| Compound | Symmetry | System | Method | Remark | Result | experimental value |
|---|---|---|---|---|---|---|
| SnSb | P4/mmm, tetragonal | - | DFT (PBE) | - | volume 30 Å³/atom | SnSb (Fm-3m): volume = 28.79 Å³/atom (diffraction) |
| CdZn5Se6 | P3m1, trigonal | - | DFT-LDA | - | calculated band gap 0.7 eV | CdZn5Se6 (alloy, F-43m): band gap = 2.43 eV (295 K, free-exciton photoluminescence) |
| PdCd3 | Pm-3m, cubic | +3% strain along the [001] axis, no transverse cell relaxation | DFT (PBEsol) | - | lowest optical phonon at the zone centre (negative if imaginary) 82.55 cm⁻¹ | - |
| FePd3Cu3Al | P-4m2 | +2.4% biaxial strain in the (001) plane | r²SCAN+rVV10 | - | density of states within about 0.2 eV of the Fermi level 0.546 states/eV per atom; spin polarisation near the Fermi level -57.81 %; largest spin moment on one atom 3.377 μB | - |
| Ba4PbSn5O15 | P4/mmm, tetragonal | +2% (001) biaxial strain | DFT (PBE) | - | volume 15 Å³/atom | - |
| wurtzite CdS | P6_3mc, hexagonal | +1.2% (11-20) biaxial strain | DFT (PBEsol) | - | lowest optical phonon at the zone centre (negative if imaginary) 43.08 cm⁻¹ | - |
| SrAl2HfO6 | R32 | - | DFT (PBEsol) | doubtful: it includes the strain energy of another functional's geometry | energy of formation -3.1 eV/atom | - |
| Y2AlSi2 | Immm | +4.5% uniaxial strain along [010], other dimensions held | DFT-LDA | - | density of states within about 0.2 eV of the Fermi level 0.495 states/eV per atom | - |
| D022 NbAl3 | - | - | DFT (PBEsol) | - | energy of formation -0.4 eV/atom | - |
| Na4FeO3 | Cc | no spin | DFT (r2SCAN) | - | volume 14 Å³/atom | Na4FeO3 (Cc): volume = 14.99 Å³/atom (diffraction) |
| MoAl2 | P4/mmm, tetragonal | +1.5% (001) biaxial strain, out-of-plane dimension fixed | PET-OMat-S (machine-learned potential) | - | lowest optical phonon at the zone centre (negative if imaginary) 163.4 cm⁻¹ | - |
| Pb3Nb2SnO9 | P4mm | - | DFT (PBEsol) | - | density 8.233 g/cm³; mean distance to the nearest neighbour 2.113 Å; lattice constant a 3.991 Å; lattice constant c 13.55 Å; mean distance from the Nb site to its first shell of neighbours 1.993 Å | - |
| CaH4HgO4 | - | two-dimensional (2D) nanosheet | HSE03 | - | ionization energy 5.3 eV | - |
| In2GaAlS6 | P-6m2, hexagonal | - | PET-OMAD-S (machine-learned potential) | - | volume 21 Å³/atom | - |
| vacancy-ordered double perovskite Cs2TeCl6 | - | +2% (001) biaxial strain | DFT (PBEsol) | - | density 3.477 g/cm³; mean distance to the nearest neighbour 2.800 Å; shortest distance from Cl to its first shell of neighbours 2.540 Å; longest distance from Cl to its first shell of neighbours 2.549 Å; strain normal to the (001) plane -1.740 % | unstrained Cs2TeCl6 (K2PtCl6 type, Fm-3m): density = 3.5 g/cm³ (298 K, pycnometry in CCl4) |
| LaScAl2O6 | P-3m1 | +1% biaxial strain in the (10-10) plane | PET-OMat-S (machine-learned potential) | - | energy relative to the unstrained cell 1.671 meV/atom; mean in-plane stress, positive in tension 2.192 GPa | - |